Calculated properties

crystal, symmetry, case, functional, result, experiment
cubic TiS2, Fd-3m, -, GFN1-xTB (tight binding), ν (Hill average) 0.246; polycrystalline longitudinal sound velocity 4.089 km/s; vt (polycrystal) 2.372 km/s; θD from the mean sound velocity 294.9 K, "TiS2 (P-3m1): Debye temperature = 234 K (calorimetric, from T^3 term below 7 K, low-temperature heat capacity)"
cubic barium iodide, #225, -, TPSS, ν (Hill average) 0.326; polycrystalline longitudinal sound velocity 2.561 km/s; vt (polycrystal) 1.301 km/s; θD from the mean sound velocity 119.3 K, -
B1 hafnium nitride, -, -, DFT (PBE), ν (Hill average) 0.260; polycrystalline longitudinal sound velocity 5.884 km/s; vt (polycrystal) 3.351 km/s; θD from the mean sound velocity 488.1 K, "Poisson's ratio = 0.25 (cubic), Debye temperature = 421 K (B1, calorimetric, computed per mole of metal atoms only, low-temperature specific heat)"
L12 ScGa3, #221, -, DFT (PBE), ν (Hill average) 0.285; polycrystalline longitudinal sound velocity 4.512 km/s; vt (polycrystal) 2.475 km/s; θD from the mean sound velocity 316.1 K, -
zinc-blende gallium bismuthide, -, -, PBEsol+D3(BJ), ν (Hill average) 0.300; polycrystalline longitudinal sound velocity 3.176 km/s; vt (polycrystal) 1.698 km/s; θD from the mean sound velocity 180.7 K, -
cubic ScMg3, #221, on the lattice of ScIn3, DFT (PBE), ν (Hill average) 0.330, -
gallium phosphide, -, -, DFT-LDA, ν (Hill average) 0.241; estimated Vickers hardness (empirical correlation) 8.516 GPa; polycrystalline longitudinal sound velocity 6.240 km/s; vt (polycrystal) 3.647 km/s; θD from the mean sound velocity 445.7 K, "Poisson's ratio = 0.31 (single crystal), Knoop hardness = 9.45 GPa (25 g load, varies by ±1550 MPa with indenter orientation), longitudinal speed of sound = 6.32 km/s (298 K), transverse speed of sound = 3.75 km/s, Debye temperature = 446 K (300 K)"
zinc-blende BP, F-43m, -, DFT (PBEsol), ν (Hill average) 0.134; estimated Vickers hardness (empirical correlation) 24.70 GPa; polycrystalline longitudinal sound velocity 11.36 km/s; vt (polycrystal) 7.380 km/s; θD from the mean sound velocity 1066 K, "Poisson's ratio = 0.15 (polycrystal, derived from nanoindentation modulus and X-ray bulk modulus), microindentation hardness = 32 GPa (sphalerite, 100 g load), Debye temperature = 985 K"
cubic SZO, #221, -, DFT (PBEsol), ν (Hill average) 0.259; polycrystalline longitudinal sound velocity 7.371 km/s; vt (polycrystal) 4.204 km/s; θD from the mean sound velocity 576.2 K, SrZrO3 (Pnma): Poisson's ratio = 0.25
cubic Ge3As4, #215, -, r2SCAN+SOC, ν (Hill average) 0.239; polycrystalline longitudinal sound velocity 4.430 km/s; vt (polycrystal) 2.593 km/s; θD from the mean sound velocity 299.7 K, -
tetragonal zirconium dioxide, #137, -, WC, ν (Hill average) 0.316; polycrystalline longitudinal sound velocity 7.212 km/s; vt (polycrystal) 3.737 km/s; θD from the mean sound velocity 557.4 K, "Poisson's ratio = 0.31 (tetragonal, TZP ceramic); ZrO2 (phase not stated): longitudinal speed of sound = 7020 m/s (ceramic, sample density 5.70 g/cm3), transverse speed of sound = 3660 m/s (ceramic, sample density 5.70 g/cm3)"
cubic LiCo2Sn, #225, -, DFT (PBEsol), ν (Hill average) 0.283; polycrystalline longitudinal sound velocity 5.445 km/s; vt (polycrystal) 2.997 km/s; θD from the mean sound velocity 428.2 K, -
cubic PZO, -, -, DFT (PBE), ν (Hill average) 0.285; polycrystalline longitudinal sound velocity 5.758 km/s; vt (polycrystal) 3.158 km/s; θD from the mean sound velocity 429.1 K, -
zinc-blende CdSe, F-43m, -, PW91, ν (Hill average) 0.361; polycrystalline longitudinal sound velocity 3.554 km/s; vt (polycrystal) 1.656 km/s; θD from the mean sound velocity 179.1 K, "CdSe (P63mc): Poisson's ratio = 0.37, longitudinal speed of sound = 3.86 km/s (300 K), Debye temperature = 180 K; CdSe (hexagonal, class 6mm, P63mc): transverse speed of sound = 1540 m/s (piezoelectrically stiffened shear mode v4D)"
rock-salt RbCl, Fm-3m, -, DFT (PBE), ν (Hill average) 0.271; polycrystalline longitudinal sound velocity 3.024 km/s; vt (polycrystal) 1.694 km/s; θD from the mean sound velocity 167.6 K, "Poisson's ratio = 0.3 (polycrystal, 298 K), longitudinal speed of sound = 3.09 km/s (B1, polycrystal), transverse speed of sound = 1.653 km/s (rock salt, 300 K, Hill average of single-crystal elastic constants, ultrasonic pulse), Debye temperature = 165 K (calorimetric, limit T to 0 K)"
rock-salt HfC, Fm-3m, -, DFT (PBEsol), ν (Hill average) 0.199; polycrystalline longitudinal sound velocity 6.285 km/s; vt (polycrystal) 3.853 km/s; θD from the mean sound velocity 549.9 K, "Poisson's ratio = 0.18 (cubic), Debye temperature = 552 K (NaCl type, from elastic constants)"